Simulation summary

Pb2AlNbO6 in I4/m
functional: optPBE-vdW
average volume per atom: 12.4 Å^3/atom

3R-InAgO2, under uniaxial strain of -1.2% in the [1-100] direction
functional: r2SCAN
average volume per atom: 14.7 Å^3/atom
observed: unstrained InAgO2 (R-3m): volume 14.63 Å³/atom (diffraction)

Co2SbAsS2 in P21
functional: r2SCAN
average volume per atom: 15.5 Å^3/atom

Cd5Mg3C4 in P-43m
functional: r2SCAN
average volume per atom: 15.2 Å^3/atom

Al4In2Se5S in Cm
functional: r2SCAN+D3(BJ)
average volume per atom: 26.1 Å^3/atom

Sc2InGaN4 in P4mm
functional: PBEsol
average volume per atom: 11.2 Å^3/atom

Ni2CaSi in R-3m
functional: r2SCAN
average volume per atom: 16.8 Å^3/atom
observed: Ni2CaSi (P63/mmc): volume 17.16 Å³/atom (diffraction)

Au6PdCd in I4/mmm, under an applied pressure of 2 GPa
functional: MS-B86bl
average volume per atom: 16.8 Å^3/atom

CoAs2 in P21/c, under uniaxial strain of +1% in the [010] direction
functional: r2SCAN
average volume per atom: 15.4 Å^3/atom
observed: unstrained CoAs2 (P21/c): volume 15.42 Å³/atom (diffraction)

NbSiBi in P4/nmm
functional: r2SCAN+SOC
average volume per atom: 19.6 Å^3/atom

Mo2V5 in I4/mmm
functional: PET-OMAD-S (machine-learned potential)
average volume per atom: 13.6 Å^3/atom

Pd5Ag3 in Cmmm
functional: HSE06
average volume per atom: 15.9 Å^3/atom

CdSr2O2ClBr in I4mm
functional: PBEsol+D3
average volume per atom: 20.0 Å^3/atom

InPt5Si in P4/mmm
functional: PET-MAD-S 1.6 (machine-learned potential)
average volume per atom: 15.9 Å^3/atom

Rh2IrTi in P4/mmm
functional: HSEsol
average volume per atom: 13.6 Å^3/atom

gamma-P3N5, under an applied pressure of 4 GPa
functional: PET-OMat-S (machine-learned potential)
average volume per atom: 9.3 Å^3/atom
observed: P3N5 (Imm2) at ambient pressure: volume 9.25 Å³/atom (diffraction)

InPt2Zn in Pmm2, (010)-plane biaxial strain: +1%
functional: LDA
average volume per atom: 15.5 Å^3/atom

Hg8SeTe7 in P-4m2
functional: PBEsol
average volume per atom: 33.8 Å^3/atom

InGaZnO4 in R3m, +2% uniaxial strain along [0001]
functional: r2SCAN+D4
average volume per atom: 11.6 Å^3/atom

CdP2 in Pna21
functional: LDA
average volume per atom: 22.2 Å^3/atom
observed: volume 23.07 Å³/atom (diffraction)

KSiO2H in Cmcm
functional: PBEsol
remark: doubtful
average volume per atom: 24.7 Å^3/atom

Al3ZnCa2 in R-3m
functional: PBEsol
average volume per atom: 20.4 Å^3/atom

Ir5ZrP in P4/mmm
functional: PET-MAD-S 1.6 (machine-learned potential)
average volume per atom: 15.1 Å^3/atom

Pt6YSb in P4/mmm
functional: PBEsol
average volume per atom: 16.6 Å^3/atom

AuCaSb in P63mc, under uniaxial strain of -2.4% in the [1-100] direction
functional: PET-OMat-S (machine-learned potential)
average volume per atom: 25.3 Å^3/atom
observed: unstrained AuCaSb (P63/mmc): volume 23.85 Å³/atom (diffraction)

rhombohedral FeLaO3, (0001)-plane biaxial strain: +1.2%
functional: PBEsol
remark: doubtful
average volume per atom: 11.3 Å^3/atom
observed: unstrained FeLaO3 (Pnma): volume 12.11 Å³/atom (diffraction)

Fe2Sr3O5 in Immm, under an applied pressure of 2 GPa
functional: HSE06
average volume per atom: 14.3 Å^3/atom

Fe3PtB2 in Fmm2
functional: r2SCAN
average volume per atom: 10.0 Å^3/atom

Sc2GeSe in R-3m
functional: OFR2
average volume per atom: 20.4 Å^3/atom

delafossite CuScO2 in R-3m, under uniaxial strain of -1.2% in the [0001] direction
functional: rigid-ion Morse (force field)
average volume per atom: 12.7 Å^3/atom
observed: unstrained CuScO2 (R-3m): volume 12.75 Å³/atom (diffraction)

Sn2Pb2SSe3 in Pmm2
functional: r2SCAN
average volume per atom: 28.0 Å^3/atom

Mg3BN3 in P4/mmm, -2% biaxial strain in the (001) plane
functional: PET-OMat-S (machine-learned potential)
average volume per atom: 10.6 Å^3/atom
observed: unstrained Mg3BN3 (P63/mmc): volume 12.46 Å³/atom (diffraction)